First-principles data

Measurements on Ba2LaCu3O7 (Pmmm) find a = 3.897, b = 3.934, c = 11.791 Å (X-ray powder diffraction, on the paper's own axes).
Task: estimate the DFT-PBEsol result for Ba2LaCu3O7 (space group Pmmm) (+1% uniaxial strain along [001]).
Answer: lattice parameter along the a axis 3.845 Å, b lattice parameter 3.902 Å, lattice parameter c 11.79 Å, mass density 6.723 g/cm3, average nearest-neighbor distance ⟨d_NN⟩ 2.094 Å and shortest La–neighbor distance in the first coordination shell 2.488 Å

Q: What does PET-MAD-S 1.6 (machine-learned potential) give for TiWSi4 (space group Amm2, orthorhombic)?
A: The Voigt–Reuss–Hill shear modulus is 94.70 GPa and the VRH-averaged elastic modulus E is 237.1 GPa.

As measured, Fe (α, Im-3m) has a bulk modulus of 170 GPa.
Task: estimate the DFT-PBEsol result for epsilon-Fe.
Answer: compression modulus 325 GPa

Task: estimate the DFT-PBE result for CdZnPBr (space group Cm, monoclinic).
Answer: average distance from the Cd site to its 3 nearest neighbors 2.852 Å

Task: estimate the DFT-PBEsol result for BaAl2SnO6 (space group P4/mmm, tetragonal) (at 16 GPa).
Answer: volume 9.9 Å^3/atom

Task: estimate the DFT-PBE result for In5AlN6 (space group R3, rhombohedral) (-3.6% biaxial strain in the (0001) plane, other dimensions held).
Answer: average nearest-neighbor distance ⟨d_NN⟩ 2.015 Å, shortest N–neighbor distance in the first coordination shell 1.886 Å and maximum distance from N to its first-shell neighbors 2.132 Å

Q: What does DFT-PBE give for Hf3BC2 (space group I4/mmm, tetragonal) (at 12 GPa)?
A: The density of states within about 0.2 eV of the Fermi energy is 0.259 states/eV per atom.

Task: estimate the PBE+D3(BJ) result for Al2SeS (space group P-6m2, hexagonal) (-1.5% biaxial strain in the (0001) plane).
Answer: lowest zone-center optical phonon frequency (negative if imaginary) 23.50 cm-1, ε_∞ (isotropic average) 6.496, directionally averaged long-wavelength refractive index 2.549 and optical anisotropy Δn (n_e − n_o) -0.351

Q: What does PET-OMAD-S (machine-learned potential) give for Ti2W5 (space group Fmmm, orthorhombic) (+1% uniaxial strain along [100])?
A: The strain energy is 1.007 meV per atom and the axial stress under uniaxial loading (tensile positive) is 2.062 GPa.

Q: What does MACE-MPA-0 (machine-learned potential) give for AlCu (space group P4/mmm, tetragonal) (+0.75% biaxial strain in the (001) plane)?
A: The strain energy is 0.204 meV per atom and the avg. in-plane stress (+ = tension) is 0.335 GPa.

Task: estimate the DFT-PBE result for HfWTi3C5 (space group R3m, rhombohedral) (-1.5% biaxial strain in the (0001) plane, other dimensions held).
Answer: average nearest-neighbor distance ⟨d_NN⟩ 2.169 Å, shortest C–neighbor distance in the first coordination shell 2.154 Å and maximum distance from C to its first-shell neighbors 2.269 Å

Q: What does DFT-PBE give for BaSnO2 (space group P4mm) (-1.5% biaxial strain in the (001) plane)?
A: The mass density is 6.107 g/cm3, the average nearest-neighbor distance ⟨d_NN⟩ is 2.327 Å, the shortest Sn–neighbor distance in the first coordination shell is 2.229 Å, the maximum distance from Sn to its first-shell neighbors is 2.229 Å and the relative change in the (001) interplanar spacing is 4.053 %.

Q: What does PBE+D3(BJ) give for WMoS2Se2 (space group P3m1, trigonal) (-2.4% biaxial strain in the (0001) plane)?
A: The relative change in the (0001) interplanar spacing is 0.894 %.

Q: What does DFT-PBEsol give for SnBi2Se4 (space group Cmme, orthorhombic)?
A: The volume is 28.5 Å^3/atom.

Q: What does DFT-r2SCAN give for RuNiSi2 (space group Pmn21, orthorhombic) (remark: doubtful: the gap is so narrow that the bands may be crossed or inverted)?
A: The calculated direct band gap is 0.064 eV.

Q: What does PBE+D3(BJ) give for Mg2ZnCl6 (space group C2/m, monoclinic) (+2% biaxial strain in the (100) plane, other dimensions held)?
A: The average nearest-neighbor distance ⟨d_NN⟩ is 2.489 Å, the shortest Mg–neighbor distance in the first coordination shell is 2.499 Å and the maximum distance from Mg to its first-shell neighbors is 2.518 Å.